Calculated properties

Calculations on GeSbZn [No. 164] with r2SCAN+SOC yield a D(E) averaged from about 0.2 eV below to about 0.2 eV above E$_{F}$ of 0.177 states/eV per atom.
With r2SCAN+rVV10, we obtain for LaIrRh [Imma] a D(E) averaged from about 0.2 eV below to about 0.2 eV above E$_{F}$ of 0.486 states/eV per atom.
Calculations on CuPd$_{3}$ [No. 194] with DFT-HSE06 yield a D(E) averaged from about 0.2 eV below to about 0.2 eV above E$_{F}$ of 0.678 states/eV per atom.
With DFT-HSE06, we obtain for CoRuScZr [No. 99] ((100) plane strained biaxially by +2.4%, remaining dimensions unchanged) a D(E) averaged from about 0.2 eV below to about 0.2 eV above E$_{F}$ of 0.236 states/eV per atom, a mean Fermi speed of 5.457 10⁵ m/s, a strain energy per atom of 17.80 meV/atom and a mean in-plane normal stress in the tension-positive convention of 7.874 GPa.
Calculations on PdRuY$_{2}$Zn [No. 44] with r2SCAN+rVV10 yield a D(E) averaged from about 0.2 eV below to about 0.2 eV above E$_{F}$ of 0.509 states/eV per atom.
With TM, we obtain for RhCu3 [Cmmm] a D(E) averaged from about 0.2 eV below to about 0.2 eV above E$_{F}$ of 0.711 states/eV per atom and a mean Fermi speed of 3.880 10⁵ m/s.
With DFT (LDA), we obtain for VO2 [Fm-3m] (on the lattice of CrO2) a D(E) averaged from about 0.2 eV below to about 0.2 eV above E$_{F}$ of 0.658 states/eV per atom, a mean Fermi speed of 1.493 10⁵ m/s, a spin polarisation in the vicinity of the Fermi level of 99.99 % and a largest local spin magnetic moment μ$_{spin}$ of 0.992 Bohr magnetons.
Calculations on AlB$_{2}$ (aluminum diboride) [No. 191] (under uniaxial strain of -1% in the [0001] direction) with OFR2 yield a D(E) averaged from about 0.2 eV below to about 0.2 eV above E$_{F}$ of 0.121 states/eV per atom, a strain energy per atom of 1.304 meV/atom and a σ (uniaxial, tension positive) of -4.628 GPa.
Calculations on IrSc$_{2}$ [No. 139] with AM05 yield a D(E) averaged from about 0.2 eV below to about 0.2 eV above E$_{F}$ of 0.981 states/eV per atom and a mean Fermi speed of 3.052 10⁵ m/s.
Calculations on CNTiZr [No. 160] (cell parameters taken from HfZrCN) with rev-vdW-DF2 yield a D(E) averaged from about 0.2 eV below to about 0.2 eV above E$_{F}$ of 0.351 states/eV per atom and a mean Fermi speed of 5.874 10⁵ m/s.
Calculations on AgScY$_{2}$ [No. 123] with MS-B86bl yield a D(E) averaged from about 0.2 eV below to about 0.2 eV above E$_{F}$ of 1.585 states/eV per atom and a mean Fermi speed of 2.266 10⁵ m/s.
Calculations on HfTa$_{2}$W$_{5}$ [No. 25] with DFT (LDA) yield a D(E) averaged from about 0.2 eV below to about 0.2 eV above E$_{F}$ of 0.900 states/eV per atom.
With r2SCAN+rVV10, we obtain for AgNi2In [P63/mmc] (on the lattice of MgNi2In) (remark: doubtful: the average over energy may be far from the value at the Fermi level itself, and can even change the other way) a D(E) averaged from about 0.2 eV below to about 0.2 eV above E$_{F}$ of 0.612 states/eV per atom.
Calculations on MgScCu2 [P4/mmm] with WC yield a D(E) averaged from about 0.2 eV below to about 0.2 eV above E$_{F}$ of 0.566 states/eV per atom and a mean Fermi speed of 5.582 10⁵ m/s.
With DFT-r2SCAN, we obtain for SrIn5 [P6/mmm] a D(E) averaged from about 0.2 eV below to about 0.2 eV above E$_{F}$ of 0.470 states/eV per atom, an isotropically averaged Drude plasma energy of 5.854 eV, an ω$_{p}$ (basal plane) of 6.476 eV, a c-axis Drude plasma frequency of 4.352 eV, a product of resistivity and electron mean free path, averaged over directions of 13.67 10⁻¹⁶ Ω m² and an in-plane ρλ product of 11.78 10⁻¹⁶ Ω m².
With DFT-r2SCAN, we obtain for hexagonal WC [P-6m2] a D(E) averaged from about 0.2 eV below to about 0.2 eV above E$_{F}$ of 0.132 states/eV per atom.
Calculations on ordered SrZn$_{0.5}$Cd$_{1.5}$GeSi [No. 5] with DFT (LDA) yield a D(E) averaged from about 0.2 eV below to about 0.2 eV above E$_{F}$ of 0.271 states/eV per atom.
Calculations on Sn2Si3C4Ge [R3m] with DFT-r2SCAN yield a D(E) averaged from about 0.2 eV below to about 0.2 eV above E$_{F}$ of 0.095 states/eV per atom.
Calculations on GaMg$_{2}$Ru [No. 194] with HSE12s yield a D(E) averaged from about 0.2 eV below to about 0.2 eV above E$_{F}$ of 0.494 states/eV per atom.
Calculations on MoNiTi$_{2}$ [No. 123] with DFT-r2SCAN yield a D(E) averaged from about 0.2 eV below to about 0.2 eV above E$_{F}$ of 0.886 states/eV per atom.
With DFT (LDA), we obtain for AlB2-type scandium diboride ((0001) biaxial strain, ε = -0.8%) a D(E) averaged from about 0.2 eV below to about 0.2 eV above E$_{F}$ of 0.308 states/eV per atom, a mean Fermi speed of 6.081 10⁵ m/s, a strain energy per atom of 2.135 meV/atom and a mean in-plane normal stress in the tension-positive convention of -4.601 GPa.
With MS2, we obtain for LaAu2Pb2 [I4/mmm] a D(E) averaged from about 0.2 eV below to about 0.2 eV above E$_{F}$ of 0.342 states/eV per atom.
With DFT-r2SCAN, we obtain for CuPt [No. 99] a D(E) averaged from about 0.2 eV below to about 0.2 eV above E$_{F}$ of 0.784 states/eV per atom, an isotropically averaged Drude plasma energy of 6.499 eV, an ω$_{p}$ (basal plane) of 7.115 eV, a c-axis Drude plasma frequency of 5.048 eV, a product of resistivity and electron mean free path, averaged over directions of 7.898 10⁻¹⁶ Ω m² and an in-plane ρλ product of 6.518 10⁻¹⁶ Ω m².
Calculations on BTeTi$_{2}$ [No. 166] (cell parameters taken from Hf$_{2}$BTe) with SOGGA yield a D(E) averaged from about 0.2 eV below to about 0.2 eV above E$_{F}$ of 0.761 states/eV per atom and a mean Fermi speed of 2.911 10⁵ m/s.
Calculations on Rh$_{3}$Sb [No. 221] ((001) biaxial strain, ε = -2.4%) with SCAN yield a D(E) averaged from about 0.2 eV below to about 0.2 eV above E$_{F}$ of 0.456 states/eV per atom, a mean Fermi speed of 3.782 10⁵ m/s, a strain energy per atom of 23.70 meV/atom and a mean in-plane normal stress in the tension-positive convention of -9.541 GPa.
Calculations on Ag$_{5}$La [No. 191] with vdW-DF3-opt1 yield a D(E) averaged from about 0.2 eV below to about 0.2 eV above E$_{F}$ of 0.621 states/eV per atom.
Calculations on AsSb$_{2}$Sc$_{4}$Te [No. 65] with DFT-r2SCAN yield a D(E) averaged from about 0.2 eV below to about 0.2 eV above E$_{F}$ of 0.335 states/eV per atom, a VRH shear modulus G of 46.84 GPa, a Young's modulus (Voigt–Reuss–Hill average) of 116.2 GPa, a Poisson's ratio ν$_{H}$ in the Hill approximation of 0.240, a v$_{L}$ (polycrystal) of 5.049 km s⁻¹ and a v$_{t}$ (polycrystal) of 2.953 km s⁻¹.
With DFT-PBEsol, we obtain for Ti2W3 [R-3m] (+2% biaxial strain in the (0001) plane) a D(E) averaged from about 0.2 eV below to about 0.2 eV above E$_{F}$ of 1.177 states/eV per atom, a strain energy per atom of 12.69 meV/atom and a mean in-plane normal stress in the tension-positive convention of 6.390 GPa.
Calculations on gamma′-Ni3Al [Pm-3m] (+3.6% biaxial strain in the (110) plane) with DFT-PBEsol yield a D(E) averaged from about 0.2 eV below to about 0.2 eV above E$_{F}$ of 0.949 states/eV per atom, a mean Fermi speed of 2.292 10⁵ m/s, a spin polarisation in the vicinity of the Fermi level of -40.88 %, a largest local spin magnetic moment μ$_{spin}$ of 0.260 Bohr magnetons, a strain energy per atom of 33.66 meV/atom and a mean in-plane normal stress in the tension-positive convention of 12.97 GPa. Experimentally, unstrained Ni3Al (cubic Cu3Au type (L1_2), Pm-3m) has an ordered moment of 0.075 μB (for Ni, magnetisation).
With MS-PBEl, we obtain for HfSe [No. 194] a D(E) averaged from about 0.2 eV below to about 0.2 eV above E$_{F}$ of 0.265 states/eV per atom, a mean Fermi speed of 5.328 10⁵ m/s and a ΔE relative to P$\bar{6}$m2 of 101.4 meV/atom.
Calculations on CaMnRhP₂ [I4̄m2, #119] with DFT (LDA) yield a D(E) averaged from about 0.2 eV below to about 0.2 eV above E$_{F}$ of 0.431 states/eV per atom.
Calculations on GaGeLi [No. 216] with optB88-vdW yield a D(E) averaged from about 0.2 eV below to about 0.2 eV above E$_{F}$ of 0.040 states/eV per atom.